Simulation summary

Formula, Space group, Case, expt., Theory, Remark, Atomic volume [Å³/atom]
RbBrF2, "R-3m, no. 166", -, -, r²SCAN, -, 26.9
ZnCdTe2, "P3m1, no. 156", -, -, TM, doubtful: the cell isn't fully relaxed, 30.9
ZnRb2O2, "Ibam, no. 72", -, ZnRb2O2 (P21/c): volume = 21.15 Å³/atom (diffraction), SevenNet-0 (machine-learned potential), -, 19.8
AuNbTa, "P4/nmm, no. 129", -, -, r²SCAN, -, 17.7
OsAsSe, "P21/c, no. 14", -, -, PBEsol+U, -, 17.6
BaP3, "C2/m, no. 12", -, -, PET-OMat-S (machine-learned potential), -, 25.4
InCdAsS, "R3m, no. 160", -, -, PBEsol, -, 26.5
Ir2HfTi, "P4/mmm, no. 123", -, -, PBEsol, -, 15.7
silver tetrachloroaurate, "C2/c, no. 15", -1% (001) biaxial strain, unstrained AgAuCl4 (C2/c): volume = 24.88 Å³/atom (diffraction), HSE06+D3(BJ), -, 23.9
Al6RhTi, "P4/mmm, no. 123", -, -, r²SCAN, -, 14.9
W2SrBaO8, "I-4, no. 82", -, -, LDA, -, 14.9
ZnCaBa, "I4mm, no. 107", -, -, rMS-RPBEl, -, 37.8
inverse Heusler GaNiMn2, "F-43m, no. 216", -, -, HSEsol, -, 13.6
NiCdC2O6, "R-3, no. 148", +2% (0001) biaxial strain, -, PBEsol, -, 10.2
PdIrNb6, "I4/mmm, no. 139", -, -, PET-OMat-S (machine-learned potential), -, 17.5
InScN2, "I41/amd, no. 141", 2.5 GPa, -, r²SCAN, -, 12.0
K2ClBr, "R-3m, no. 166", -, -, r2SCAN+rVV10, -, 32.6
GeSi7C2, "R3m, no. 160", 2 GPa, -, r2SCAN+SOC, -, 16.1
NiRuBaO6, "P312, no. 149", -, -, MACE-MPA-0 (machine-learned potential), -, 15.1
Au2BaGeTe4, "I222, no. 23", -, -, PET-MAD-S 1.6 (machine-learned potential), doubtful: it relaxed to a cell whose proportions differ from the given one's by over 8%, 32.9
Zn5MgS3Se3, "P3m1, no. 156", -1.2% (0001) biaxial strain, -, MACE-MPA-0 (machine-learned potential), -, 22.2
fluorite cerium(IV) oxide, -, +0.75% uniaxial deformation along [001], "unstrained CeO2 (Fm-3m): volume = 13.19 Å³/atom (295 K, diffraction)", PBEsol, -, 13.2
ZnPd2Sc2, "Immm, no. 71", -, -, r²SCAN, -, 18.0
D019 AlLa3, -, -, -, PBEsol, -, 29.1